Calculated properties

compound  symmetry  case  theory  remark  mean atomic volume [Å³ per atom]  experiment
VMnNaF6  P42nm  +1% equibiaxial strain in (001)  DFT-PBEsol  -  13.0  -
Ta3BC2  I4/mmm  external pressure of 16 GPa  DFT-PBE  -  11.0  -
CdMn  Pm-3m  -  DFT (r2SCAN)  not the ground state  18.2  -
Nb2Zr2HfN5  Cm  uniaxial strain ∥ [010]: +3%  PET-MAD-S 1.6 (machine-learned potential)  -  11.7  -
TaSbO5  I4mm  -  MACE-MPA-0 (machine-learned potential)  -  19.0  -
Ba2PCl  R-3m  -  SevenNet-l3i5 (machine-learned potential)  -  35.8  volume 35.15 Å³/atom (diffraction)
SiSn  P3m1  -  GFN1-xTB (tight binding)  -  27.0  -
Zn5CdO6  P3m1  -0.5% equibiaxial strain in (0001)  DFT-PBE  -  13.0  -
FeTiBi2O6  Amm2  -  MACE-MPA-0 (machine-learned potential)  -  16.0  -
GaIn2ScN4  P3m1  -  DFT-PBE  -  14.6  -
Mn14Sr5B6C4  Fmmm  -  DFT-PBE  -  12.4  -
Al2Ga3InN6  Cm  uniaxial strain ∥ [100]: +2%  MACE-MPA-0 (machine-learned potential)  -  12.1  -
Al2GaLa2As  Imm2  -  DFT-PBEsol  -  23.0  -
CsSe2O6  Fd-3m  -  r2SCAN+D4  -  13.0  -
rock-salt titanium carbide  -  +1% equibiaxial strain in (111)  MEAM (force field)  -  10.9  unstrained TiC (Fm-3m): volume 10.13 Å³/atom (diffraction)
BeGeCTe  I212121  -  PET-OMAD-S (machine-learned potential)  -  16.6  -
Nb2AsP  Imm2  -1% biaxial strain in the (001) plane  PET-OMAD-S (machine-learned potential)  -  16.2  -
GeSiAs2O  Cc  -  DFT-PBEsol  -  20.4  -
Sn3SeTe2  C2/m  uniaxial strain ∥ [010]: +1.6%  DFT-PBEsol  -  29.6  -
silver indium selenide  P3m1  -  RPBE  -  31.1  AgInSe2 (I-42d): volume 27.00 Å³/atom (diffraction)
ordered Mg0.5Cd0.5S  R3m  -  DFT-PBEsol  -  23.7  -
CdPbSeTe  Pmm2  -  PBE+D3(BJ)  -  37.0  -
TaTlPb2O6  Fm-3m  -  PW91  -  14.8  -
Zn2Hg3Cd3Se8  Cmm2  -  DFT (LDA)  -  26.4  -